Simulation summary

DFT (PBEsol) predicts that As1 Mn1 P1 V1 in P3m1 has a total magnetic moment per atom of 0.40 Bohr magnetons per atom. PW91 gives rock-salt YSe in Fm-3m (at 4 GPa) an electronic density of states near the Fermi level (within about 0.2 eV) of 0.492 states/eV per atom and an average band velocity magnitude at E_F of 8.539 10⁵ m/s. DFT (PBEsol) gives Cs1 Ge1 I6 Rb1 in F-43m (keeping the CsRbSnI₆ lattice) an average nearest-neighbor distance ⟨d_NN⟩ of 3.052 Å and a mean bond length between the Ge site and its 6 nearest neighbours of 2.761 Å. DFT (PBEsol) gives La1 Na1 S6 Ti2 in P4/mmm a crystal density of 3.620 g cm⁻³, an average nearest-neighbor distance ⟨d_NN⟩ of 2.524 Å, a cell length a of 4.695 Å, a cell length c of 9.365 Å and a mean bond length between the S site and its 2 nearest neighbours of 2.354 Å. In experiments on unstrained NbSi2 (P6222), the volume is 14.60 Å³/atom (diffraction). DFT-LDA gives C11b NbSi2 in I4/mmm (+1% biaxial strain in the (001) plane) a cell volume per atom of 14.5 Å3/atom. optB86b-vdW gives Al1 In1 S3 in R3c (+2% equibiaxial strain in (0001), other strain components zero) a calculated smallest direct gap of 1.493 eV. SevenNet-0 (machine-learned potential) predicts that PdCoSi2 in P4mm (remark: doubtful: it relaxed to a cell whose proportions differ from the given one's by over 8%; without LO-TO splitting) has a highest phonon wavenumber at q = 0 (without LO–TO splitting) of 365 cm^-1. WC predicts that N6 Nb5 V1 in P-6m2 has an electronic density of states near the Fermi level (within about 0.4 eV) of 0.277 states/eV per atom.